Computed values

TaAu5 in C2/m, No. 12, +3% (001) biaxial strain by EAM (force field) (remark: doubtful: it relaxed to a cell whose proportions differ from the given one's by over 8%; without LO-TO splitting) => top optical phonon 127 cm⁻¹
CaLa2Te3 in P-3m1, No. 164, +5.4% shear, axes [0001] and [1-100] by r²SCAN (remark: without LO-TO splitting) => top optical phonon 198 cm⁻¹
Zr2SnS2Se4 in P3m1 by rVV10 (remark: without LO-TO splitting) => top optical phonon 303 cm⁻¹
Ag4SnSb in P4/mmm, No. 123 by PET-OMat-S (machine-learned potential) (remark: without LO-TO splitting) => top optical phonon 138 cm⁻¹
Sn4STe3 in R-3m, +2% uniaxial strain along [11-20], other dimensions held by PET-OMAD-S (machine-learned potential) (remark: without LO-TO splitting) => top optical phonon 176 cm⁻¹
3C-SiC in F-43m, +0.5% biaxial strain in the (111) plane by GFN1-xTB (tight binding) (remark: without LO-TO splitting) => top optical phonon 684 cm⁻¹ [experimental value: unstrained SiC (3C (zinc blende), F-43m): highest zone-centre phonon 797.5 cm⁻¹ (292 K, FTIR reflectance)]
rhombohedral BiAlO3 by PET-OMAD-S (machine-learned potential) (remark: without LO-TO splitting) => top optical phonon 713 cm⁻¹
Ca2Co3Cu in R-3m, No. 166 by HSE06 (remark: without LO-TO splitting) => top optical phonon 245 cm⁻¹
Ga2Al3N5 in R3m, No. 160, P = 6 GPa by r²SCAN (remark: without LO-TO splitting) => top optical phonon 879 cm⁻¹
Zn2CuAl3 in P-3m1, No. 164 by r²SCAN (remark: without LO-TO splitting) => top optical phonon 272 cm⁻¹
BaScSn in P4/nmm, No. 129 by PBEsol (remark: without LO-TO splitting) => top optical phonon 207 cm⁻¹
Ti4ZnInO2 in P-6m2, -1.2% biaxial strain in the (10-10) plane by PET-OMAD-S (machine-learned potential) (remark: without LO-TO splitting) => top optical phonon 539 cm⁻¹
LaAlCN2O2 in P3m1, No. 156 by r²SCAN (remark: without LO-TO splitting) => top optical phonon 2127 cm⁻¹
RbKTl2Au4Te4 in C2/m, No. 12 by PBEsol (remark: without LO-TO splitting) => top optical phonon 154 cm⁻¹
Y2GaSi2 in P4/mbm, No. 127 by PBEsol (remark: without LO-TO splitting) => top optical phonon 421 cm⁻¹
rubidium iodate in Pmn2_1, No. 31 by PET-OMat-S (machine-learned potential) (remark: without LO-TO splitting) => top optical phonon 760 cm⁻¹
Mg2Zr2Zn in I4/mmm, No. 139 by r²SCAN (remark: without LO-TO splitting) => top optical phonon 265 cm⁻¹
indium niobate in C2/m, No. 12 by r²SCAN (remark: without LO-TO splitting) => top optical phonon 945 cm⁻¹ [experimental value: InNbO4 (P2/c): highest zone-centre phonon 817 cm⁻¹ (powder, Raman spectroscopy)]
IrPt2Pd in P4/mmm, No. 123 by r²SCAN (remark: without LO-TO splitting) => top optical phonon 197 cm⁻¹
CaAuRuSi2 in I-4m2, No. 119 by HSE06 (remark: without LO-TO splitting) => top optical phonon 453 cm⁻¹
Sc6RhP2 in P-62m, No. 189 by PBEsol (remark: without LO-TO splitting) => top optical phonon 289 cm⁻¹
Au2AgGa in I4/mmm, No. 139 by PBEsol (remark: without LO-TO splitting) => top optical phonon 160 cm⁻¹
Ag2Tl in Cm, No. 8, with the lattice vectors of Ag2Al by r²SCAN (remark: without LO-TO splitting) => top optical phonon 214 cm⁻¹
K2Li2ThO4 in C2/m by r²SCAN (remark: without LO-TO splitting) => top optical phonon 570 cm⁻¹